Simulation summary

According to GGA-PBE, Ge2N2O [Cmc21] has an atomic volume of 14.3 Å^3/atom. When Ge2N2O (Cmc21) is measured, the volume is 13.68 Å³/atom (diffraction).
According to EAM (force field), the (111) surface of bcc Fe [Im-3m] (8.2 Å film) has a surface energy σ of 2.00 J/m². In experiments on Fe (δ, Im-3m), the mean surface energy is 2.08 J/m² (polycrystal).
According to vdW-DF-C09, a Sr_Ba center in Ba3N [P63/mcm, No. 193] (1 out of 18) (remark: doubtful: it includes the strain energy of another functional's geometry) has an energy of substitution of -0.19 eV.
At the DFT-LDA level, an Al_Ti^0 center (site 2 of 4) in Ti4TaNb2Al9 [Pmmm, No. 47] (supercell of 32 atoms) shows a mean density of states in a window of roughly ±0.4 eV centred on EF of 0.592 states/eV per atom.